First-principles data

| compound | space group | case | theory | remark | result | experimental value |
|---|---|---|---|---|---|---|
| NiNbSi$_{3}$ | Cmmm | +1.6% strain along the [001] axis, no transverse cell relaxation | HISS | - | density of states within about 0.2 eV of the Fermi energy 0.382 states/eV per atom; strain energy E$_{s}$ 3.160 meV atom⁻¹; uniaxial stress (tension positive) 4.551 GPa | - |
| Al$_{5}$Ga$_{3}$PAs$_{7}$ | Pm | uniaxially strained by -1.6% along [001] | r²SCAN | - | V/N 22.3 Å^3/atom | - |
| CoPd5Ni6 | Pmm2 | - | MACE-MPA-0 (machine-learned potential) | - | V/N 13.0 Å^3/atom | - |
| Sc5AsTe4 | Immm | - | r²SCAN+SOC | - | ΔH$_{f}$ -1.36 eV/atom | - |
| Pb$_{2}$RuCaO$_{6}$ | R-3 | ordered R-3 structure with 50% unlike-atom pairs | HSE | doubtful: it includes the strain energy of another functional's geometry | relative energy vs. the R-3 ordering with 57% heteroatomic pairs 37.52 meV atom⁻¹ | - |
| Ga$_{3}$AuSc$_{3}$Ge$_{2}$ | P-62m | - | r²SCAN | - | V/N 18.0 Å^3/atom | - |
| dimanganese phosphide (Mn$_{2}$P) | I4/mcm | - | MACE-MPA-0 (machine-learned potential) | - | VRH shear modulus G 70.53 GPa; VRH Young's modulus 185.4 GPa; C$_{11}$ 319.6 GPa; C$_{12}$ 146.7 GPa; C$_{13}$ 99.10 GPa; C$_{33}$ 215.7 GPa | - |
| TiSb3P | Pm | +3% uniaxial strain along [010], other dimensions held | HSE | - | density of states within about 0.2 eV of the Fermi energy 0.477 states/eV per atom; uniaxial stress (tension positive) 2.570 GPa | - |
| Cu$_{2}$IrBa | R-3m | - | r²SCAN | - | ρ$_{calc}$ 8.793 g/cm3; average nearest-neighbour interatomic distance 2.625 Å; length of lattice vector a 4.298 Å; c 16.17 Å; mean Ir-site bond distance (CN = 6) 2.500 Å | - |
| TiRe$_{3}$S$_{4}$Te$_{4}$ | R3m | - | GGA-PBEsol | - | density of states within about 0.4 eV of the Fermi energy 0.494 states/eV per atom | - |
| potassium hexaiodoplatinate(IV) (K$_{2}$PtI$_{6}$) | P4/mnc | - | GLLB-SC | - | calculated bandgap energy 1.30 eV | band gap 1.36 eV (powder) |
| NaAg2AlF6 | Fm-3m | at 1.5 GPa | HSE | - | V/N 12.5 Å^3/atom | - |
| Nb3VAu2 | C2/m | - | GGA-PBEsol | - | ΔH$_{f}$ -0.11 eV/atom | - |
| SnFe$_{3}$Se$_{2}$ | P6$_{3}$/mmc | lattice parameters set to Fe$_{3}$SnTe$_{2}$ values | HSE | - | net spin moment 1.45 μ_B/atom | - |
| ZnSc2CSn | P4/mmm | - | BEEF-vdW | - | incompressibility 96 GPa | - |
| Ge3SiC4 | P-6m2 | +2% uniaxial strain along [11-20], other dimensions held | GW (G₀W₀@r²SCAN) | - | calculated bandgap energy 2.07 eV | - |
| LaPtGe2 | Cmcm | +3.6% uniaxial strain along [010] | rMS-RPBEl | - | density of states within about 0.2 eV of the Fermi energy 0.359 states/eV per atom | - |
| MoGaO4 | Cmmm | - | RPA@r²SCAN | - | ΔH$_{f}$ -1.95 eV/atom | - |
| In$_{2}$NaI$_{3}$ | Immm | - | LAK | - | ΔH$_{f}$ -1.06 eV/atom | - |
| Rh$_{2}$FeHf$_{3}$ | P4/mmm | - | MGGAC | - | net spin moment 0.11 μ_B/atom | - |
| BaSrNi2Zn2Ge4 | C222 | - | r²SCAN | - | d$_{max}$ from Sr to its first coordination shell 3.390 Å | - |
| Ga$_{2}$CuRh$_{4}$Mn | P4/mmm | - | PET-OMat-S (machine-learned potential) | - | ΔH$_{f}$ -0.45 eV/atom | - |
| Cr2NiAg | P4/mmm | on the lattice of Cr2NiCu | DFT-LDA | - | calculated bandgap energy 0.00 eV | - |
| Cs$_{3}$Cl$_{2}$Br | P-6m2 | uniaxially strained by -0.8% along [0001] | DFT-LDA | - | effective mass of electrons 0.53 m₀ | - |